Simulation summary

Ag2 Au1 Ir1 Lu4 in R-3m, No. 166, -1.2% uniaxial strain along [0001] | DFT-PBEsol | average lateral strain 0.362 %
Cr1 In1 O3 in R3c, No. 161, +2% biaxial strain in the (10-10) plane | DFT-PBEsol | largest local spin magnetic moment μ<sub>spin</sub> 2.715 μ_B; vs lab value: unstrained Cr1 In1 O3 (Pnma): ordered moment 2.5 μB (for Cr, 1.5 K, neutron powder diffraction)
I1 In1 P1 Sc1 in P-6m2, No. 187 | DFT-PBE | near-Fermi-level density of states (DOS, window half-width ≈ 0.2 eV) 0.316 states/eV per atom
CdIn4As4Se in R3m | DFT-r2SCAN | formation energy per atom -0.46 eV per atom
Mo<sub>2</sub>GaC MAX phase in P6<sub>3</sub>/mmc, No. 194, -2.4% biaxial strain in the (0001) plane | DFT (LDA) | near-Fermi-level density of states (DOS, window half-width ≈ 0.2 eV) 0.561 states/eV per atom
O6 Ru1 Sr2 Zr1 in P4/mmm, No. 123, at 10 GPa | DFT-PBE | total magnetic moment per atom 0.19 μB per atom
ordered Sn<sub>0.625</sub>Ge<sub>0.375</sub>O in Cm, No. 8 | DFT (LDA) | directionally averaged hole effective mass (harmonic mean) 1.922 m_0
Cl8 Sb1 Ta1 in Cmmm, No. 65, at 0.5 GPa | PBE+D3(BJ) | electron effective mass m* 0.57 m_0